At the SevenNet-0 (machine-learned potential) level, calcium tin nitride (CaSnN2) in R-3m shows a volume of 13 Å³/atom.
At the MACE-MPA-0 (machine-learned potential) level, La2Ni7 in R-3m shows a volume of 15 Å³/atom. Measurements on La2Ni7 (P63/mmc) find a volume of 15.21 Å³/atom (diffraction).
According to PBEsol, FePd3Cu in C2/m has a volume of 13 Å³/atom.
According to PET-OMAD-S (machine-learned potential), Ti4BiN2S in P-6m2 has a volume of 13 Å³/atom.
At the r²SCAN level, TiCoAl5 intermetallic in P4/mmm shows a volume of 15 Å³/atom.
At the PBEsol level, Mn3Ga2Al in P2/m shows a volume of 13 Å³/atom.
According to PBEsol, CuAg3Cd2Si2Te8 in C2 has a volume of 30 Å³/atom.
At the PBEsol level, Sc8AsP5S2 in Immm shows a volume of 18 Å³/atom.
At the PBEsol level, scheelite-type sodium rhenate(VII) shows a volume of 14 Å³/atom.
According to r²SCAN+SOC, thorium nitride fluoride in R-3m has a volume of 16 Å³/atom.
At the MACE-MPA-0 (machine-learned potential) level, HfZrIrW3 intermetallic in R3m shows a volume of 18 Å³/atom.
According to r²SCAN+D3(BJ)-ATM, indium gallium aluminum phosphide (InGa3Al2P6) in C2 has a volume of 21 Å³/atom.
According to rev-vdW-DF2, In4Sb4Se3S in Cm has a volume of 33 Å³/atom.
According to r²SCAN, SrCu2SiS4 in I-42m has a volume of 20 Å³/atom.
According to PBEsol, RbGeSbBr6 in P312 has a volume of 38 Å³/atom.
According to SCAN+rVV10, LaIBr in P21/m has a volume of 37 Å³/atom.
At the SevenNet-0 (machine-learned potential) level, copper silver indium telluride (Cu3AgIn4Te8) in Cm shows a volume of 32 Å³/atom.
At the r²SCAN+D3(BJ)-ATM level, ZrBrCl in P21/m shows a volume of 24 Å³/atom.
According to PET-OMat-S (machine-learned potential), cadmium tin sulfide (Cd5Sn3S8) in Pmm2 has a volume of 22 Å³/atom.
At the PBEsol level, CdBe2Se2S in Cc shows a volume of 19 Å³/atom.
At the MACE-MPA-0 (machine-learned potential) level, marcasite-type osmium ditelluride shows a volume of 23 Å³/atom. Experiment gives OsTe2 (Pa-3) a volume of 21.81 Å³/atom (diffraction).
According to PET-OMat-S (machine-learned potential), Pu2Zn3Ga intermetallic in R-3m has a volume of 19 Å³/atom.
According to SevenNet-0 (machine-learned potential), Hf4Zr2CO2 in C2/m has a volume of 16 Å³/atom.
At the r²SCAN level, rubidium zirconium titanium antimonide (Rb4ZrTiSb4) in I222 shows a volume of 43 Å³/atom.
At the r²SCAN level, Ir4Ni5 in I4/mmm shows a volume of 12 Å³/atom.
According to r²SCAN-L, Zr6RuIn2 in P-62m has a volume of 22 Å³/atom.
According to r²SCAN, In4GaP4As in Imm2 has a volume of 25 Å³/atom.
According to PBEsol, Sr2In3Bi2 in C2/m has a volume of 31 Å³/atom.
At the PBEsol level, ScInSi2O7 in C2 shows a volume of 12 Å³/atom.
According to MACE-MPA-0 (machine-learned potential), Ag3In intermetallic in Fmmm has a volume of 19 Å³/atom. Experiment gives Ag3In (Pm-3m) a volume of 17.79 Å³/atom (diffraction).
According to PBEsol, diplutonium trioxide in P-3m1 has a volume of 14 Å³/atom. Measurements on Pu2O3 (P-3m1) find a volume of 15.10 Å³/atom (diffraction).
According to PBEsol, La2Pt2In in P4/mbm has a volume of 24 Å³/atom.